DFT results

[r2SCAN] Ti2Pt2Ni2InAl (space group P-4m2, tetragonal), -0.5% uniaxial deformation along [001] (remark: without LO-TO splitting): maximum zone-center phonon frequency (no LO-TO splitting) = 325 cm⁻¹
[PBEsol] Co2Pt2IrAl (space group P4mm, tetragonal) (remark: without LO-TO splitting): maximum zone-center phonon frequency (no LO-TO splitting) = 339 cm⁻¹
[r2SCAN] NaK3TiS4 (space group P-43m, cubic) (remark: without LO-TO splitting): maximum zone-center phonon frequency (no LO-TO splitting) = 401 cm⁻¹
[BEEF-vdW] antiperovskite Co3InN, using the Co3PdN cell parameters (remark: without LO-TO splitting): maximum zone-center phonon frequency (no LO-TO splitting) = 535 cm⁻¹
[rVV10] Li2TiCl6 (space group R-3, rhombohedral) (remark: without LO-TO splitting): maximum zone-center phonon frequency (no LO-TO splitting) = 363 cm⁻¹
[SevenNet-l3i5 (machine-learned potential)] antiperovskite Lu3AlC (space group Pm-3m, cubic) (remark: without LO-TO splitting): maximum zone-center phonon frequency (no LO-TO splitting) = 398 cm⁻¹
[PBEsol] Ba2HfZrO6 (space group Fm-3m, cubic), P = 10 GPa (remark: without LO-TO splitting): maximum zone-center phonon frequency (no LO-TO splitting) = 872 cm⁻¹
[PBEsol] orthorhombic YInO3, (001) biaxial strain, ε = +1.5% (remark: without LO-TO splitting): maximum zone-center phonon frequency (no LO-TO splitting) = 601 cm⁻¹; vs observed: unstrained YInO3 (P63cm): highest zone-centre phonon = 611 cm⁻¹ (powder, 295 K, Raman)
[PBEsol] Ru2Cu (space group P-6m2) (remark: without LO-TO splitting): maximum zone-center phonon frequency (no LO-TO splitting) = 285 cm⁻¹
[PBEsol] CrB-type YGe (space group Cmcm, orthorhombic), (001) biaxial strain, ε = +1.6% (remark: without LO-TO splitting): maximum zone-center phonon frequency (no LO-TO splitting) = 206 cm⁻¹
[MACE-MPA-0 (machine-learned potential)] CsRbK2Cd4As4 (space group C2/m, monoclinic), +2.4% uniaxial deformation along [001] (remark: without LO-TO splitting): maximum zone-center phonon frequency (no LO-TO splitting) = 184 cm⁻¹
[CHGNet 0.3.0 (machine-learned potential)] InGaPSb (space group Pmm2, orthorhombic), -1.5% uniaxial deformation along [100] (remark: doubtful: it relaxed to a cell whose proportions differ from the given one's by over 8%; without LO-TO splitting): maximum zone-center phonon frequency (no LO-TO splitting) = 252 cm⁻¹
[PBEsol] Zr3In (space group P6_3/mmc, hexagonal) (remark: without LO-TO splitting): maximum zone-center phonon frequency (no LO-TO splitting) = 202 cm⁻¹
[MACE-MPA-0 (machine-learned potential)] Pt2Rh3Al5 (space group P4/mmm, tetragonal) (remark: without LO-TO splitting): maximum zone-center phonon frequency (no LO-TO splitting) = 335 cm⁻¹
[PET-MAD-S 1.6 (machine-learned potential)] LaAuGa2 (space group R-3m, rhombohedral), (0001) biaxial strain, ε = -3% (remark: without LO-TO splitting): maximum zone-center phonon frequency (no LO-TO splitting) = 196 cm⁻¹
[SevenNet-0 (machine-learned potential)] RhNiCu (space group P4mm, tetragonal) (remark: without LO-TO splitting): maximum zone-center phonon frequency (no LO-TO splitting) = 261 cm⁻¹
[PBEsol] Zr5Ru3 (space group P4/mmm), -1.5% uniaxial strain along [110] (remark: without LO-TO splitting): maximum zone-center phonon frequency (no LO-TO splitting) = 247 cm⁻¹
[SevenNet-l3i5 (machine-learned potential)] Sr2Zn (space group I4/mmm) (remark: without LO-TO splitting): maximum zone-center phonon frequency (no LO-TO splitting) = 111 cm⁻¹
[r2SCAN] Ga2SSe2 (space group Imm2) (remark: without LO-TO splitting): maximum zone-center phonon frequency (no LO-TO splitting) = 390 cm⁻¹
[PET-MAD-S 1.6 (machine-learned potential)] YCuTe2 (space group P-3m1) (remark: without LO-TO splitting): maximum zone-center phonon frequency (no LO-TO splitting) = 181 cm⁻¹
[r2SCAN] Nb2Ru (space group P-3m1) (remark: without LO-TO splitting): maximum zone-center phonon frequency (no LO-TO splitting) = 246 cm⁻¹
[HISS] Nb5Al3 (space group Cmmm, orthorhombic) (remark: without LO-TO splitting): maximum zone-center phonon frequency (no LO-TO splitting) = 344 cm⁻¹
[r2SCAN] FrLuSe2 (space group R-3m), +1.6% biaxial strain in the (10-10) plane (remark: without LO-TO splitting): maximum zone-center phonon frequency (no LO-TO splitting) = 167 cm⁻¹
[r2SCAN] ZnIn2Se4 (space group P-42m, tetragonal), (001) biaxial strain, ε = +2% (remark: without LO-TO splitting): maximum zone-center phonon frequency (no LO-TO splitting) = 205 cm⁻¹
[PBEsol] LaBiRuAlO6 (space group R3, rhombohedral), P = 3 GPa (remark: without LO-TO splitting): maximum zone-center phonon frequency (no LO-TO splitting) = 723 cm⁻¹
[PBEsol] WC (space group Cmcm) (remark: without LO-TO splitting): maximum zone-center phonon frequency (no LO-TO splitting) = 599 cm⁻¹
[LDA] AsTe2 (space group C2/m), +4.5% shear strain between [001] and [010] (remark: without LO-TO splitting): maximum zone-center phonon frequency (no LO-TO splitting) = 195 cm⁻¹
[SG4] CuPbBi (space group F-43m, cubic), P = 3 GPa (remark: without LO-TO splitting): maximum zone-center phonon frequency (no LO-TO splitting) = 120 cm⁻¹
[HSE06+D3(BJ)] Al2Se5 (space group C2/m, monoclinic) (remark: without LO-TO splitting): maximum zone-center phonon frequency (no LO-TO splitting) = 470 cm⁻¹
[r²SCAN+D3(BJ)] CO2 (space group R-3m, rhombohedral), P = 6 GPa (remark: without LO-TO splitting): maximum zone-center phonon frequency (no LO-TO splitting) = 2355 cm⁻¹; vs observed: CO2 (alpha-CO2 (cubic), Pa-3): highest zone-centre phonon = 2344 cm⁻¹ (film, 65 K, infrared transmission spectroscopy)
[PBEsol] Cd3Hg5S6Se2 (space group P3m1, trigonal) (remark: without LO-TO splitting): maximum zone-center phonon frequency (no LO-TO splitting) = 285 cm⁻¹
[PET-OMat-S (machine-learned potential)] CsInC2S6 (space group R-3, rhombohedral) (remark: without LO-TO splitting): maximum zone-center phonon frequency (no LO-TO splitting) = 864 cm⁻¹